Calculated properties

At the GFN1-xTB (tight binding) level, Sn4GeSi3 (No. 160) (-1% (0001) biaxial strain) shows a strain energy of 1.400 meV per atom and an average in-plane stress (tensile positive) of -0.555 GPa. According to optB88-vdW, 2H-WS2 (P63/mmc) has an average volume per atom of 18.4 Å³ per atom. As measured, it has a volume of 17.68 Å³/atom (diffraction). At the MACE-MPA-0 (machine-learned potential) level, TiWRu2 (No. 123) shows an average volume per atom of 14.5 Å³ per atom. At the WC level, Cd2STe (P-4m2) shows a calculated direct gap E_g,dir of 0.371 eV. At the MACE-MPA-0 (machine-learned potential) level, RbCeOSe (Pmm2) shows an average volume per atom of 33.4 Å³ per atom. At the DFT (PBE) level, ZrGeSi2O8 (No. 12) (+2.4% (001) biaxial strain) shows a calculated E_gap of 2.90 eV. At the spline MEAM (force field) level, tantalum (No. 229) (+3% (110) biaxial strain) shows an average volume per atom of 18.9 Å³ per atom. In the lab, unstrained Ta (Im-3m) shows a volume of 18.01 Å³/atom (diffraction). At the optB88-vdW level, TiSn2Se6 (No. 12) shows a density of electronic states g(E) within roughly 0.2 eV on either side of the Fermi level of 0.327 states/eV per atom. According to r2SCAN+rVV10, rock-salt NaBr (Fm-3m) has a calculated E_gap of 5.07 eV. In experiments on it, the band gap is 7.5 eV (NaCl structure). According to DFT-LDA, YScAlN3 (No. 156) has a ΔH_f of -1.86 eV per atom. At the r2SCAN+rVV10 level, scandium tantalate (No. 119) shows a calculated direct gap E_g,dir of 3.499 eV. At the MACE-MPA-0+D3(BJ) (machine-learned potential) level, cubic perovskite LAO shows an average volume per atom of 10.9 Å³ per atom. In experiments on it, the volume is 11.08 Å³/atom (diffraction). According to DFT (PBE), calcium cyanamide (No. 166) (uniaxial [11-20] strain of +2.4%, laterally clamped) has a lowest optical-branch frequency at the BZ center (negative for an imaginary mode) of 217.0 1/cm, an average ε_∞ of 3.308 and a n_∞ (orientational average) of 1.819. According to SevenNet-l3i5 (machine-learned potential), Sn5OSe4 (I4/mmm) has a ΔH_f of -0.44 eV per atom. At the rSCAN level, hafnium(IV) nitride (No. 220) (remark: doubtful: it includes the strain energy of another functional's geometry) shows a ΔH_f of -1.77 eV per atom. At the HSE06@PBE level, RbLaSn2O6 (No. 123) (+0.75% (100) biaxial strain) shows a calculated E_gap of 2.82 eV. According to WC, FePt2Ni (No. 123) has a ΔH_f of -0.15 eV per atom. According to DFT (PBE), CSi2 (No. 12) has a ⟨d_NN⟩ (C site, 4-fold coordination) of 1.855 Å. According to DFT (PBE), GeSi7 (No. 215) (+2% uniaxial strain parallel to [111]) has a calculated direct gap E_g,dir of 0.353 eV. According to DFT-LDA, CrFe4 (C2/m) (+3.6% uniaxial strain along [001]) has a density of electronic states g(E) within roughly 0.2 eV on either side of the Fermi level of 0.920 states/eV per atom, a spin polarization near the Fermi level of 22.08 % and a highest spin magnetic moment among all atomic sites of 2.139 μ_B. At the DFT (PBEsol) level, MnFePtCo (P4mm) shows a lattice parameter a of 2.833 Å, a c-axis length of 6.273 Å, a theoretical density of 12.03 g/cm³, a mean nearest-neighbour distance of 2.488 Å, a shortest center-to-vertex distance in the Pt coordination polyhedron of 2.643 Å and a longest Pt–neighbour distance in the first coordination sphere of 3.200 Å. According to DFT (PBEsol), Cs2HgGeCl6 (No. 38) has a longest Cl–neighbour distance in the first coordination sphere of 2.654 Å. According to DFT (PBEsol), K2HgO2 (No. 139) (-1% uniaxial strain parallel to [110]) has a lowest optical-branch frequency at the BZ center (negative for an imaginary mode) of 81.28 1/cm, an average ε_∞ of 3.176 and a n_∞ (orientational average) of 1.782. At the vdW-DF-cx level, MgPbO2 (No. 99) (remark: doubtful: it relaxed to a cell whose proportions differ from the given one's by over 8%) shows a bulk modulus B of 40 GPa.